Computed values

## In6AlSb3As4 (R3m, rhombohedral)
MACE-MPA-0 (machine-learned potential) results
remark: without LO-TO splitting
maximum zone-center phonon frequency (no LO-TO splitting): 184 cm-1

## Ti4MoGa (P4/mcc, tetragonal)
DFT (PBEsol) results
remark: without LO-TO splitting
maximum zone-center phonon frequency (no LO-TO splitting): 292 cm-1

## carbon disulfide (CS2) (P42/mnm, tetragonal)
r²SCAN+D3(BJ) results
remark: without LO-TO splitting
maximum zone-center phonon frequency (no LO-TO splitting): 1543 cm-1
lab value: CS2 (Cmce): highest zone-centre phonon 1530 cm⁻¹ (ATR infrared)

## Nb4Ru5Ag (C2/m, monoclinic)
DFT (PBEsol) results
remark: without LO-TO splitting
maximum zone-center phonon frequency (no LO-TO splitting): 242 cm-1